{"formula": "pyrite-type palladium diselenide", "case": "(001)-plane biaxial strain: +0.75%", "xc": "DFT (r2SCAN)", "cell volume per atom [Å3/atom]": 20.3, "experiment": "unstrained PdSe2 (Pbca): volume 21.20 Å³/atom (diffraction)"}
{"formula": "Al2 In3 P2 Sb3", "sg": "R3m, rhombohedral", "xc": "optB88-vdW", "cell volume per atom [Å3/atom]": 30.0}
{"formula": "C1 Ti2", "sg": "P-3m1, trigonal", "xc": "GFN1-xTB (tight binding)", "cell volume per atom [Å3/atom]": 12.7}
{"formula": "Cd1 Sb2 Sr2", "sg": "Cmc2_1, orthorhombic", "case": "under uniaxial strain of -1% in the [001] direction", "xc": "DFT (r2SCAN)", "cell volume per atom [Å3/atom]": 33.9}